DFT results

When MgTi₂O₄ (magnesium titanium oxide) in Cmcm, No. 63 is calculated with r²SCAN (remark: doubtful: the average over energy may be far from the value at the Fermi level itself, and can even change the other way), the density of states N(E) averaged over approximately E_F ± 0.4 eV is 0.423 states/eV per atom.

We ran HSE12s on intermetallic Ni₃Co in P6₃/mmc, No. 194 (remark: doubtful: the cell isn't fully relaxed) and found that its density of states N(E) averaged over approximately E_F ± 0.4 eV is 0.332 states/eV per atom, its spin polarization near E_F is -25.89 % and its maximum spin magnetic moment on a single atom is 2.182 Bohr magnetons. In the lab, Ni3Co (alloy, Fm-3m) shows an ordered moment of 1.9 μB (for Co, neutron diffuse scattering).

We ran WC on a neutral Ga-on-Y antisite in SrYZn2Ga2 in P-3m1 (24-atom cell) and found that its density of states N(E) averaged over approximately E_F ± 0.4 eV is 0.457 states/eV per atom.

We ran optB88-vdW on a neutral scandium antisite on the zinc site (ScZn) in intermetallic Sc₄PdZnAl₂ in R-3m, No. 166 (32-atom supercell) and found that its density of states N(E) averaged over approximately E_F ± 0.4 eV is 0.875 states/eV per atom.

We ran rVV10 on Sc₈Si (scandium silicide) in I4/mmm, No. 139 and found that its density of states N(E) averaged over approximately E_F ± 0.4 eV is 1.619 states/eV per atom.

We ran PBEsol on intermetallic FePt₂Ni in P4/mmm, No. 123 and found that its density of states N(E) averaged over approximately E_F ± 0.4 eV is 0.957 states/eV per atom, its spin polarization near E_F is -50.98 % and its maximum spin magnetic moment on a single atom is 3.178 Bohr magnetons.

We ran r²SCAN on a molybdenum substitutional on tantalum (MoTa) in Ta₂WN₃ (tantalum tungsten nitride) in P31m, No. 157 (1 in every 12 substituted) (remark: doubtful: the cells may differ in a second way, such as a distortion that only some of them made, so their differences needn't come from the stated change) and found that its density of states N(E) averaged over approximately E_F ± 0.4 eV is 0.397 states/eV per atom.

When Mg substituting for Pb in Zr5Pb3 in P63/mcm (1 in 12) is calculated with r²SCAN, the density of states N(E) averaged over approximately E_F ± 0.4 eV is 0.641 states/eV per atom.

When a cadmium substitutional on titanium (CdTi) (7-fold site) in Ti₅Se₄ (titanium selenide) in I4/m, No. 87 (1 in every 15 substituted) is calculated with HSEsol, the density of states N(E) averaged over approximately E_F ± 0.4 eV is 0.515 states/eV per atom.

We ran PBEsol on Mg substituting for Zn in La2Rh3ZnP4 in P-4m2 (1 in 4) and found that its density of states N(E) averaged over approximately E_F ± 0.4 eV is 0.372 states/eV per atom.

When In₂GaP₂As in P-3m1, No. 164 is calculated with HISS, the density of states N(E) averaged over approximately E_F ± 0.4 eV is 0.346 states/eV per atom.

When a strontium substitutional on uranium (SrU) (18-fold site) in UCo₄B (uranium cobalt boride) in P6/mmm, No. 191 (1 in every 6 substituted) is calculated with PBEsol (remark: doubtful), the density of states N(E) averaged over approximately E_F ± 0.4 eV is 1.183 states/eV per atom, the spin polarization near E_F is -32.39 %, the net spin magnetization integrated over the cell is 6.292 Bohr magnetons and the maximum spin magnetic moment on a single atom is 1.245 Bohr magnetons.

We ran BEEF-vdW on U₄Re₇Si₆ (uranium rhenium silicide) in Im-3m, No. 229 and found that its density of states N(E) averaged over approximately E_F ± 0.4 eV is 0.942 states/eV per atom.

When a neutral Li interstitial in NbW3Se5Te3 in P3m1 (36-atom cell) is calculated with HSEsol, the density of states N(E) averaged over approximately E_F ± 0.4 eV is 0.233 states/eV per atom.

When the neutral platinum vacancy (VPt) (site 2 of 3) in Pt₅PdSe₁₂ (platinum palladium selenide) in C2/m, No. 12 (36-atom supercell) is calculated with r2SCAN+D3(BJ) (remark: doubtful: the average over energy may be far from the value at the Fermi level itself, and can even change the other way), the density of states N(E) averaged over approximately E_F ± 0.4 eV is 0.184 states/eV per atom.

We ran optB86b-vdW on a zinc substitutional on platinum (ZnPt) (next to 8 Pt and 4 Rh) in intermetallic Rh₃Pt₅ in I4/mmm, No. 139 (20% Zn doping) and found that its density of states N(E) averaged over approximately E_F ± 0.4 eV is 1.093 states/eV per atom.

When a neutral zirconium antisite on the gallium site (ZrGa) in Zr₃GaC₂ (zirconium gallium carbide) in P6₃/mmc, No. 194 (36-atom supercell) is calculated with r²SCAN, the density of states N(E) averaged over approximately E_F ± 0.4 eV is 0.288 states/eV per atom.

When an iridium substitutional on cobalt (IrCo) in Y₂Ru₃CoSi₄ (yttrium ruthenium cobalt silicide) in P-4m2, No. 115 (1 in every 4 substituted) is calculated with HISS, the density of states N(E) averaged over approximately E_F ± 0.4 eV is 0.290 states/eV per atom.

When the neutral hydrogen interstitial (Hᵢ) in Pb₃Sn₂HgTe₆ (lead tin mercury telluride) in Pm, No. 6 (24-atom supercell) is calculated with HSE12, the density of states N(E) averaged over approximately E_F ± 0.4 eV is 0.164 states/eV per atom.

We ran HSE06 on the neutral calcium vacancy (VCa) in intermetallic CaPd₂Sn in P6₃/mmc, No. 194 (32-atom supercell) and found that its density of states N(E) averaged over approximately E_F ± 0.4 eV is 0.406 states/eV per atom.

We ran LDA on Sn₄Cd₂Te₅S in Cmmm, No. 65 and found that its density of states N(E) averaged over approximately E_F ± 0.4 eV is 0.205 states/eV per atom.

When the neutral tantalum vacancy (VTa) in intermetallic TaW₂Mo in Immm, No. 71 (36-atom supercell) is calculated with HSE06, the density of states N(E) averaged over approximately E_F ± 0.4 eV is 0.432 states/eV per atom.

We ran optB86b-vdW on L12 NbRu3 in Pm-3m and found that its density of states N(E) averaged over approximately E_F ± 0.4 eV is 1.123 states/eV per atom.

When the neutral nickel vacancy (VNi) (next to 4 Co, 5 Ge and 4 Ni) in CoNiGe (cobalt nickel germanide) in Pmc2₁, No. 26 (24-atom supercell) is calculated with PBEsol, the density of states N(E) averaged over approximately E_F ± 0.4 eV is 0.865 states/eV per atom.